{"compound": "CrPCl", "system": "sheet", "method": "rev-vdW-DF2", "ΔH_f [eV per atom]": -0.3}
{"compound": "ZrSnSi4C2Ge4", "space_group": "Pmm2", "system": "1 + 1 superlattice", "method": "TPSS", "remark": "doubtful: it includes the strain energy of another functional's geometry", "ΔH_f [eV per atom]": 0.2}
{"compound": "titanium chromium nitride (TiCrN₂)", "space_group": "P4/mmm", "system": "3/3 SL", "method": "GGA-PBE", "remark": "not the ground state; doubtful: it includes the strain energy of another functional's geometry", "ΔH_f [eV per atom]": -1.0}
{"compound": "Co₃SiGe", "space_group": "P-6m2", "system": "1/1 SL", "method": "GGA-PBEsol", "ΔH_f [eV per atom]": -0.3}
{"compound": "HfSTe", "system": "2D sheet", "method": "PBE+D3(BJ)", "ΔH_f [eV per atom]": -1.1}
{"compound": "HfZrCr₂C₂N₂", "space_group": "P3m1", "system": "1/1 SL", "method": "MACE-MPA-0 (machine-learned potential)", "remark": "not the ground state", "ΔH_f [eV per atom]": -0.4}
{"compound": "In₂Al₂As₂BiSb", "space_group": "Pmm2", "system": "2/2 SL", "method": "GGA-PBEsol", "ΔH_f [eV per atom]": -0.1}
{"compound": "hafnium zirconium hydride (HfZrH₄)", "space_group": "R-3m", "method": "GGA-PBEsol", "ΔH_f [eV per atom]": -0.6}
{"compound": "ZrNbCN", "space_group": "P4/mmm", "system": "3/3 SL", "method": "GGA-PBE", "ΔH_f [eV per atom]": -1.0}
{"compound": "CoNiPtCu3", "space_group": "P3m1", "system": "1 + 1 superlattice", "method": "MACE-MPA-0 (machine-learned potential)", "ΔH_f [eV per atom]": 0.0}
{"compound": "InScSTe₂", "system": "2D sheet", "method": "MACE-MPA-0 (machine-learned potential)", "remark": "doubtful: it includes the strain energy of another functional's geometry", "ΔH_f [eV per atom]": -0.9}
{"compound": "BaSrTiRuO6", "space_group": "P4mm", "system": "1 + 1 superlattice", "method": "GGA-PBEsol", "remark": "doubtful: it includes the strain energy of another functional's geometry", "ΔH_f [eV per atom]": -2.6}
{"compound": "hafnium molybdenum nitride (HfMoN₂)", "space_group": "P-6m2", "method": "GGA-PBE", "ΔH_f [eV per atom]": -0.9}
{"compound": "M'-YTaO4", "space_group": "P2/c", "method": "RPBE", "remark": "doubtful: it includes the strain energy of another functional's geometry", "ΔH_f [eV per atom]": -3.2, "measured": "formation enthalpy -2067 kJ/mol, or -3.571 eV/atom (M' monoclinic, powder, 298 K, oxide melt solution calorimetry with literature oxide enthalpies)"}
{"compound": "Ni3Sn2BiSb", "space_group": "Cm", "system": "1 + 1 superlattice", "method": "DFT-LDA", "remark": "doubtful: it includes the strain energy of another functional's geometry", "ΔH_f [eV per atom]": -0.2}
{"compound": "Ir₂Ni₂GeSi₃", "space_group": "Pm", "method": "GGA-PBE", "remark": "doubtful: it includes the strain energy of another functional's geometry", "ΔH_f [eV per atom]": -0.5}
{"compound": "hafnium titanium nitride (HfTiN₂)", "space_group": "C2/m", "method": "GGA-PBE", "ΔH_f [eV per atom]": -1.7}
{"compound": "In₂AlGaSb₂As₂", "space_group": "Pc", "system": "2/2 SL", "method": "optB88-vdW", "remark": "doubtful: it includes the strain energy of another functional's geometry", "ΔH_f [eV per atom]": -0.2}
{"compound": "GaAlAsSb", "space_group": "R3m", "method": "GGA-PBEsol", "ΔH_f [eV per atom]": -0.2}
{"compound": "C15 ZrV₂", "method": "PET-OMat-S (machine-learned potential)", "ΔH_f [eV per atom]": 0.0}
{"compound": "intermetallic Fe₂CuNi", "space_group": "P4/mmm", "method": "GGA-PBE", "ΔH_f [eV per atom]": 0.0}
{"compound": "Re₂Mo₂S₂Se₅Te", "space_group": "P3m1", "system": "2/2 SL", "method": "GGA-PBEsol", "remark": "doubtful: it includes the strain energy of another functional's geometry", "ΔH_f [eV per atom]": -0.4}
{"compound": "HgZnSiSe₄", "space_group": "I-4", "method": "PET-OMAD-S (machine-learned potential)", "ΔH_f [eV per atom]": -0.4}
{"compound": "indium gallium sulfide (InGaS₂)", "space_group": "Pmn2₁", "method": "r2SCAN meta-GGA", "remark": "doubtful: it includes the strain energy of another functional's geometry", "ΔH_f [eV per atom]": -0.7}